Computed values

Calculations on Sb₂TeBr in R3̄m with r2SCAN+rVV10 yield a G-modulus of 13 GPa and a Young's modulus of elasticity of 33 GPa.

Calculations on Co₁₀Mo₂Y in Immm with r2SCAN yield a maximum atomic magnetic moment μ_max of 1.97 μB, a net magnetization of 1.11 T, a Fermi-level spin polarization magnitude of 28 % and an energy change from FM to the most stable non-FM ordering of 87 meV per magnetic atom. When Co10Mo2Y (alloy, I4/mmm) is measured, the saturation moment per atom is 0.6538 μB (4.2 K, free-powder magnetization extrapolated to zero field).

Calculations on LaHBr₂ in P6₃/mmc (temperature: 300, mass of: H, mass: 6.0) with Boltzmann equation in r2SCAN+rVV10, with H's mass set to 6 yield a relative coherence contribution to the lattice thermal conductivity at 300 K (BTE, r2SCAN, one element's mass changed) of 0.63 %, a r2SCAN BTE 4ph share of heat-carrying phonon scattering at T = 300 K with mass substitution on one element of 11.0 %, a phonon mean free path at 50% cumulative lattice thermal conductivity at 300 K (BTE, r2SCAN, one element's mass changed) of 35.6 nm, a r2SCAN phonon thermal conductivity in the a direction at 300 K from Boltzmann transport theory with one element's mass artificially altered of 8.77 W/(m·K), a b-axis lattice thermal conductivity at 300 K (BTE, r2SCAN) with the atomic mass of one element changed of 8.77 W/(m·K) and a c-axis lattice thermal conductivity at 300 K from the Boltzmann transport equation in r2SCAN with the atomic mass of one element altered of 1.22 W/(m·K).

With HSE06, we obtain for BeHg₃Te₄ in P4̄3m a calculated bandgap of 0.8 eV.

With r2SCAN, we obtain for Fe₂Mn₃Si₃ in P6₃/mcm a calculated density of 6.15 g cm⁻³, an E_hull (compound itself excluded from the hull) of -14 meV/atom, an atomisation energy per atom of 4.49 eV per atom and a DOS at EF of 0.39 per eV per atom.

With HSE06, we obtain for AlFeMg₂KSi₃O₁₂ in P1 a calculated lowest direct bandgap of 3.21 eV.

Calculations on mullite-type Mn₂BiO₅ with Meep, on r2SCAN with the gap of HSE06 yield a wire-grid polarizer extinction ratio at 248 nm of 30.9 dB and a TM transmittance of the wire-grid polarizer at 248 nm of 43 %.

Calculations on SnCu₂La₂ in P4/mbm with Meep, on r2SCAN yield a wire-grid polarizer extinction ratio at 365 nm of 26.0 dB and a TM transmittance of the wire-grid polarizer at 365 nm of 66 %.

With HSEsol, we obtain for TlTeI₃ in P2₁/c a cell volume per atom of 41 Å³/atom.

With r2SCAN, we obtain for MnTh₃ in Cmcm a net spin moment of 0.0 Bohr magnetons per atom.

Calculations on chalcopyrite silver aluminum selenide in I4̄2d with HSEsol yield a calculated bandgap of 2.2 eV. In the lab, it shows a band gap of 2.55 eV.

Calculations on Zr₅CaO₁₁ in Cmcm with r2SCAN yield a cell volume per atom of 15 Å³/atom.

Calculations on the (111) surface plane of lanthanum ditelluride in Pma2 with r2SCAN+rVV10 yield a surface energy of 0.6 J/m2.

Calculations on La2NiZrO6 in P21/c with Boltzmann equation in r2SCAN+U (remark: without scattering by spins) yield a κ_lat anisotropy (most conductive over least conductive direction) at T = 300 K calculated with r2SCAN+U of 1.27, a lattice thermal conductivity along the least conductive direction at 300 K (r2SCAN+U) of 3.14 W/(m·K) and an average lattice thermal conductivity at 300 K from the Boltzmann transport equation with r2SCAN+U of 3.62 W/(m·K).

With r2SCAN, we obtain for LaAsO4 in I41/amd a formation energy of -2.6 eV per atom. Measurements on LaAsO4 (P21/c) find a formation enthalpy of -1556.9 kJ/mol, or -2.6894 eV/atom (298 K).

Calculations on BaAs in P6̄2m with r2SCAN yield a Debye velocity vD of 2.14 km s⁻¹, a highest acoustic velocity v_max over all propagation directions of 3.60 km s⁻¹, a minimum sound velocity over all directions of 1.75 km s⁻¹, a Zac (polycrystalline) of 17.0 MRayl and a Cahill minimum thermal conductivity κ_min at 300 K of 0.36 W/(m·K).

With r2SCAN, we obtain for melilite-type Be₂La₂GeO₇ a G-modulus of 75 GPa and a Young's modulus of elasticity of 194 GPa.

With HSE06, we obtain for BiGa₂P in I4̄2d a lattice thermal conductivity κa at 300 K (Boltzmann transport, HSE06 hybrid functional) of 12.97 W/(m·K), a lattice thermal conductivity κb at 300 K from HSE06 BTE calculations of 12.97 W/(m·K), a c-axis lattice thermal conductivity at 300 K from the Boltzmann transport equation with HSE06 of 10.51 W/(m·K), a Λ at κ_cum/κL = 0.5 (HSE06 phonon BTE, 300 K) of 228.6 nm, an average isotopically pure lattice thermal conductivity at 300 K (BTE, HSE06) of 12.30 W/(m·K) and a Γ_4ph/Γ_total of heat-carrying phonons (HSE06, 300 K) of 12 %.

Calculations on Y₄Te₇ in C2/m with r2SCAN+rVV10 yield a cell volume per atom of 34 Å³/atom.

With r2SCAN, we obtain for Ga2AlN3 in Cmc21 a formation energy of -1.0 eV per atom.

With r2SCAN, from the Fermi surface, we obtain for SnAlPd₄Mn₂ in R3̄m an average Drude plasma frequency of 5.80 eV.

With Boltzmann equation in r2SCAN, with Hg's mass set to 65, we obtain for In₂HgO₄ in Fd3̄m (temperature: 300, grain: 20, mass of: Hg, mass: 65.0) a relative coherence contribution to the lattice thermal conductivity at 300 K (BTE, r2SCAN, one element's mass changed) of 6.99 %, a r2SCAN BTE 4ph share of heat-carrying phonon scattering at T = 300 K with mass substitution on one element of 11.2 %, a phonon mean free path at 50% cumulative lattice thermal conductivity at 300 K (BTE, r2SCAN, one element's mass changed) of 81.0 nm, a r2SCAN phonon thermal conductivity in the a direction at 300 K from Boltzmann transport theory with one element's mass artificially altered of 6.91 W/(m·K), a b-axis lattice thermal conductivity at 300 K (BTE, r2SCAN) with the atomic mass of one element changed of 6.91 W/(m·K) and a c-axis lattice thermal conductivity at 300 K from the Boltzmann transport equation in r2SCAN with the atomic mass of one element altered of 6.91 W/(m·K).

Calculations on Cu₆ScSi₂ in P4/mmm with r2SCAN yield a cell volume per atom of 13 Å³/atom.

Calculations on GeAs₂Se₄ in R3̄m with HSE06+D3 yield a calculated bandgap of 0.7 eV.